First-principles data

formula & space group & case & method & remark & result & lab value \\
\hline
ZrMg (001) surface & P4/nmm, #129 & 9.5 Å thick film & HSE06 hybrid DFT & - & electronic density of states near the Fermi level (within about 0.2 eV) 0.954 states/eV per atom & - \\
Zn4S3Te & Cm & As substituting for S (site 5 of 6), 1 in 12 & r2SCAN+D4 & doubtful & net spin magnetic moment per cell 0.357 μB; largest local spin magnetic moment μ$_{spin}$ 0.106 μB & - \\
Sn$_{3}$TiS$_{8}$ & P3m1, #156 & N-on-S substitution (site 6 of 8), 1-in-24 replacement & r2SCAN+D3(BJ) & - & a 3.591 Å; unit-cell parameter c 23.59 Å; avg. dopant–NN distance (3 neighbors) 2.183 Å; change in cell volume per atom -1.076 % & - \\
CaMgAgGa & F-43m & (110) surface, 4.9 Å film & r2SCAN+SOC & - & electronic density of states near the Fermi level (within about 0.2 eV) 0.422 states/eV per atom & - \\
Hf2AlN MAX phase & P63/mmc & (11-20) surface, 7.9 Å film & r2SCAN meta-GGA & - & calculated energy band gap 0.0 eV & - \\
Ir$_{9}$Ti$_{2}$Sc & P4/mmm, #123 & - & r2SCAN meta-GGA & - & E$_{form}$ -0.7 eV atom⁻¹ & - \\
ZrIrPtZn & I-4m2 & (100) surface, 6.1 Å film & BLYP & doubtful: it includes the strain energy of another functional's geometry & surface energy 1.7 J/m² & - \\
AgCu$_{3}$ & C2/m, #12 & - & r2SCAN meta-GGA & doubtful: the k-mesh, or the interpolation on it, may be too coarse & electronic density of states near the Fermi level (within about 0.4 eV) 0.291 states/eV per atom & - \\
Co$_{7}$AlSi$_{8}$ & P1, #1 & near configuration & HSE06 hybrid DFT & doubtful: it includes the strain energy of another functional's geometry & energy of the pair relative to the two isolated defects 0.091 eV & - \\
Zn$_{4}$Pt$_{3}$La$_{2}$Mg & C222, #21 & Ag-on-Zn substitution (site 1 of 3), 1-in-12 replacement & HSE06 hybrid DFT & - & substitutional energy 0.6 eV & - \\
VSr$_{3}$N$_{3}$ & Cmcm, #63 & neutral N vacancy (site 1 of 2), 28-site supercell & DFT (PBEsol) & - & net spin magnetic moment per cell 1 μB & - \\
Ga$_{2}$Ge$_{2}$O$_{7}$ & C2/c, #15 & - & r2SCAN meta-GGA & - & mean atomic volume 12 Å^3/atom & - \\
hexagonal YSi$_{2}$ & - & Cu-on-Si substitution, 1-in-16 replacement & DFT (PBEsol) & - & electronic density of states near the Fermi level (within about 0.4 eV) 0.459 states/eV per atom & - \\
Al$_{2}$Pd & Fm$\bar{3}$m, #225 & Ti-on-Al substitution, 1-in-32 replacement & r2SCAN+D3(BJ) & doubtful & electronic density of states near the Fermi level (within about 0.4 eV) 0.368 states/eV per atom & - \\
Hf3Pd3Zn2 & P63/mcm & Cd substituting for Pd, 1 in 12 & r2SCAN+rVV10+SOC & - & electronic density of states near the Fermi level (within about 0.4 eV) 0.561 states/eV per atom & - \\
Ta4Mo & - & (001) film, about 8 Å thick ({100} on the underlying cubic axes), with Zr for the outermost Ta & LDA (VWN) & - & electronic density of states near the Fermi level (within about 0.2 eV) 1.086 states/eV per atom & - \\
CoFe$_{2}$Ge & F$\bar{4}$3m, #216 & - & DFT (PBEsol) & - & a 5.628 Å & a = 5.78 Å (polycrystal, 295 K, X-ray diffraction) \\
TaSe2 & R-3m & sheet, 4 layers & r2SCAN+rVV10 & - & calculated energy band gap 0.0 eV & bulk TaSe2 (P63/mmc): band gap 0 eV (a metal, no gap) \\
ScYSb$_{2}$ & Pmmn, #59 & - & r2SCAN+rVV10 & - & mean atomic volume 27 Å^3/atom & - \\
ZnPt$_{2}$Y & P4/mmm, #123 & neutral Pt vacancy, 32-atom supercell, referenced to the pure elements & optB88-vdW & doubtful: it includes the strain energy of another functional's geometry & ΔE$_{f}$ 1.7 eV & - \\
Ti6Sn2O & Fm-3m & (111) surface, 14.3 Å film & r2SCAN+D3(BJ) & - & electronic density of states near the Fermi level (within about 0.2 eV) 1.163 states/eV per atom & - \\
CrTi$_{2}$CN$_{2}$ & I4mm, #107 & neutral N vacancy (next to 1 Cr and 5 Ti), 30-atom supercell, referenced to the pure elements & HSE06 hybrid DFT & not the ground state; doubtful: it includes the strain energy of another functional's geometry & ΔE$_{f}$ 2.7 eV & - \\
ordered ScP$_{0.5}$As$_{0.5}$ (11$\bar{2}$0) surface & P6$_{3}$/mmc, #194 & 9.4 Å thick film & TASK & - & work function Φ 3.9 eV & - \\
LiO & Pnma & - & HSE06 hybrid DFT & - & E$_{form}$ -1.4 eV atom⁻¹ & Li2O2 (hexagonal, P63/mmc): formation enthalpy -636 kJ/mol, or -1.65 eV/atom \\